Simulation summary

## tetragonal barium zirconium tin oxide Ba2ZrSnO6 (space group P4/mmm, no. 123)
HSE06 results
calculated largest gap near E_F: 5.032 eV
calculated HOMO-LUMO energy gap ΔE_HL: 5.032 eV
experiment: BaZr0.5Sn0.5O3 (alloy, Pm-3m): band gap = 4.2 eV (UV-vis diffuse reflectance at room temperature)

## orthorhombic chromium gallium carbide Cr3GaC (space group Cmcm, no. 63), neutral vacant Ga site, 30-atom cell
PBEsol+DMFT results
largest lasting magnetic moment of any d shell in the paramagnetic regime: 0.758 Bohr magnetons
largest instantaneous d-electron local moment: 2.162 Bohr magnetons

## tetragonal VAu3 intermetallic (space group I4/mmm, no. 139)
r²SCAN results
DOS near E_F (about ±0.4 eV): 0.670 states/eV per atom
largest local spin magnetic moment μ_spin: 2.562 Bohr magnetons

## orthorhombic Rh3Ni intermetallic (space group Pmmm, no. 47), (110) facet, 10.8 Å film
HSEsol results
remark: doubtful: it includes the strain energy of another functional's geometry
surface energy γ: 2.45 J m⁻²

## tetragonal scandium manganese germanide ScMnGe (space group I4/mmm, no. 139)
PET-OMat-S (machine-learned potential) results
elastic constant C44: 57.78 GPa
Poisson's ratio (Hill): 0.252
speed of sound (longitudinal, polycrystalline): 5.433 km/s
polycrystalline transverse sound velocity: 3.127 km/s
Debye temperature (elastic): 403.7 K

## monoclinic Co3CuAl4 intermetallic (space group P2/m, no. 10)
HSE06 results
remark: doubtful: it includes the strain energy of another functional's geometry
ΔH_f: -0.24 eV per atom

## In6AlP6As (space group P1)
HSE06 results
calculated largest gap near E_F: 1.502 eV
calculated HOMO-LUMO energy gap ΔE_HL: 1.502 eV

## hexagonal copper silicide Cu5Si (space group P-62m, no. 189), (10-10) facet, 7.6 Å film
HSE06 results
remark: doubtful: it includes the strain energy of another functional's geometry
surface energy γ: 1.36 J m⁻²